Computed values

YAgO2 (P63/mmc) (+1.2% biaxial strain in the (0001) plane) was studied in HSE06@PBE, where its calculated energy band gap equals 3.79 eV.

Within PBEsol, SnSi$_{2}$ (Fm$\bar{3}$m, no. 225) is found to have a V/N of 22.6 A^3/atom.

Within PET-OMAD-S (machine-learned potential), ZnHgS$_{2}$ (Cm, no. 8) is found to have a bulk modulus B of 66 GPa.

ZnCd$_{2}$CuO$_{4}$ (P3m1, no. 156) was studied in MACE-MPA-0 (machine-learned potential), where its wavenumber of the lowest-lying optical phonon at the Brillouin zone centre (negative if imaginary) equals 33.62 cm-1.

In experiments on unstrained AgCrS2 (R3m), the volume is 18.11 Å³/atom (diffraction). Within r2SCAN, AgCrS2 (R3m) (+2% uniaxial strain along [0001]) is found to have a V/N of 18.4 A^3/atom.

As measured, PbFCl (P4/nmm) at ambient pressure has a band gap of 5.2 eV (single crystal, reflection spectroscopy). Within GW (G₀W₀@PBE), matlockite PbFCl (pressurized to 6 GPa) is found to have a calculated energy band gap of 5.06 eV.

In$_{2}$Cd$_{3}$SiO$_{8}$ (Cm, no. 8) ((100) plane strained biaxially by +1%) was studied in MACE-MPA-0 (machine-learned potential), where its strain energy equals 1.220 meV atom⁻¹ and its half-trace of the in-plane stress tensor (compression negative) equals 1.415 GPa.

tetragonal Ca₂ScTaO₆ (P4/mmm) was studied in SevenNet-0 (machine-learned potential), where its wavenumber of the lowest-lying optical phonon at the Brillouin zone centre (negative if imaginary) equals -141.3 cm-1.

Experimentally, unstrained AlSb (zincblende, F-43m) has a smallest direct gap of 2.22 eV (298 K, electroreflectance). wurtzite aluminum antimonide (+2.25% biaxial strain in (0001), no Poisson relaxation) was studied in PBE+D3, where its calculated min. direct gap equals 0.792 eV.

Within PET-OMat-S (machine-learned potential), Al$_{2}$Ni$_{7}$Ge$_{2}$ (P$\bar{6}$m2, no. 187) is found to have a wavenumber of the lowest-lying optical phonon at the Brillouin zone centre (negative if imaginary) of 28.14 cm-1.

Within PET-OMAD-S (machine-learned potential), NaBiS$_{2}$ (sodium bismuth sulfide) (R$\bar{3}$m, no. 166) (-1.5% biaxial strain in (0001), no Poisson relaxation) (remark: without LO-TO splitting) is found to have a highest phonon wavenumber at q = 0 (without LO–TO splitting) of 263 cm-1.

Within PBE+D3(BJ), ZnSiO3 (R32) (remark: doubtful) is found to have an orientationally averaged effective hole mass (harmonic average) of 1.337 m0.